First-principles data

Ni$_{9}$LuGd$_{2}$ [R$\bar{3}$m, no. 166] / r²SCAN / ρ: 10.03 g cm⁻³ / energy above the lowest-energy combination of other phases: 19 meV atom⁻¹ / cohesive energy: 4.86 eV per atom / D(E$_{F}$): 0.71 per eV per atom
HgBeTe2 [I-42d] / r²SCAN+rVV10 / heat of formation: -0.30 eV per atom
AlOF [Pnma, no. 62], (101)-oriented surface / r²SCAN / γ$_{surf}$: 1.06 J m-2
Ru$_{5}$Hf$_{4}$Dy [P4/mmm, no. 123] / r²SCAN, for its lowest face / surface energy γ: 1.98 J m-2 / Φ: 2.42 eV
SnAl$_{2}$Ti$_{5}$ [I4/mmm, no. 139], (001)-oriented surface / RPA, on RPBE's structures / CO adsorption energy E$_{ads}$ calculated within the random-phase approximation (RPA): -3.04 eV
Ca$_{2}$Sr$_{2}$NF$_{5}$ [Immm, no. 71] / r²SCAN+rVV10 / cell volume per atom: 16.2 Å3/atom
SnAuCu [F$\bar{4}$3m, no. 216] / r²SCAN / cell volume per atom: 19.0 Å3/atom
α-SnO [P4/nmm, no. 129] / r²SCAN+rVV10 / modulus of rigidity: 30 GPa / Young modulus: 74 GPa
tau-Co$_{21}$V$_{2}$B$_{6}$ / r²SCAN / elongation of the Wulff polyhedron: 1 / equilibrium crystal shape (ECS) flatness: 1 / weighted surface energy γ̄ (Wulff shape): 2.78 J m-2 / E$_{f}$ of a 5 nm nanoparticle: 0.036 eV per atom / equilibrium crystal shape (ECS) sphericity Ψ: 0.98
AlZr$_{6}$N [R$\bar{3}$, no. 148], (3$\bar{2}$$\bar{1}$2)-oriented surface / r²SCAN / γ$_{surf}$: 1.62 J m-2
LiSmS2 [I41/amd], elements: metals / r²SCAN / formation energy E$_{f}$ of the most favorable swap defect between two different elements: 0.47 eV
LiBi [P4/mmm] / r²SCAN+rVV10 / ρ: 7.63 g cm⁻³ / energy above the lowest-energy combination of other phases: 11 meV atom⁻¹ / cohesive energy: 2.49 eV per atom / D(E$_{F}$): 0.31 per eV per atom; vs experimental value: density 7.43 g/cm³ (tetragonal, X-ray)
Ge3Si13 [P1], In on Ge's site / r²SCAN, against HSE06's band edges / acceptor level above the VBM: 0.05 eV / deepest defect level measured from the nearest band edge: 0.05 eV
TlAsO$_{2}$ [Cc, no. 9] / rev-vdW-DF2 / cell volume per atom: 19.1 Å3/atom
SiTe$_{3}$ [P2$_{1}$/c, no. 14] / DD-RSH-CAM with spin-orbit coupling / calculated excess of the smallest direct bandgap over the fundamental bandgap at the DD-RSH-CAM level: 0.07 eV
orthorhombic NiMo$_{2}$B$_{2}$ / r²SCAN / cell volume per atom: 10.2 Å3/atom; vs experimental value: volume 10.23 Å³/atom (diffraction)
8H-SiC [P63mc], Cr on Si's site / r²SCAN, against HSE06's band edges / donor ionization energy ΔE$_{D}$ from the conduction band edge: 2.14 eV / deepest defect level measured from the nearest band edge: 0.52 eV / defect PL peak position: 1.82 eV / classical barrier for nonradiative carrier capture: 2.63 eV
Ga$_{2}$CuAsS$_{2}$ [I$\bar{4}$m2, no. 119] / HSE06 / calculated E$_{g}$ (direct): 1.17 eV
YRu2 [P63/mmc] / r²SCAN / formation energy E$_{f}$ of the most favorable swap defect between two different elements: 3.15 eV
Ge(SeO3)2 [P21/c] / r²SCAN+D4 / bulk modulus B$_{0}$: 44 GPa
Ag2Al2Te3S [C2] / HSE06 / calculated E$_{g}$ (direct): 2.16 eV / calculated band gap in the presence of spin-orbit coupling: 2.03 eV
Rb2Hg3Te4 [Pbcn] / r²SCAN+rVV10 / magnetization M: 0.00 μB per atom
VBaKO$_{4}$ [Pnma, no. 62] / r²SCAN+rVV10 / cell volume per atom: 16.6 Å3/atom; vs experimental value: volume 16.99 Å³/atom (diffraction)
Ni$_{20}$Mn$_{3}$P$_{6}$ [Fm$\bar{3}$m, no. 225] / r²SCAN / modulus of rigidity: 72 GPa / Young modulus: 192 GPa
Mo$_{2}$TaO$_{8}$ [Cm, no. 8] / r²SCAN+U / OH adsorption free energy: 0.23 eV
Ca$_{3}$AsP$_{2}$ [P$\bar{6}$2m, no. 189] / r²SCAN / bulk modulus B$_{0}$: 54 GPa
DySbTe$_{3}$ [R3m, no. 160] / HSE06+D3 / cell volume per atom: 30.9 Å3/atom
L12 Ag$_{3}$Mg / r²SCAN / calculated E$_{g}$: 0.00 eV
Ga$_{2}$Ir$_{3}$Ba [P6/mmm, no. 191], (10$\bar{1}$0)-oriented surface / r²SCAN / electron work function: 2.58 eV
InNaSe$_{2}$ [I$\bar{4}$2d, no. 122], (110)-oriented surface / r²SCAN / molecular H$_{2}$ adsorption energy (DFT, r2SCAN): -0.09 eV
FeCo5Ga4 [P4/mmm], (110) surface / r²SCAN / r2SCAN-calculated adsorption energy E$_{ads}$ for H$_{2}$O: -0.47 eV / r2SCAN-calculated adsorption energy E$_{ads}$ for NH$_{3}$: -0.79 eV / E$_{ads}$(H$_{2}$O) − E$_{ads}$(NH$_{3}$) (r2SCAN): 0.321 eV
double perovskite TaLuBa$_{2}$O$_{6}$ / HSE06 / magnetization M: 0.00 μB per atom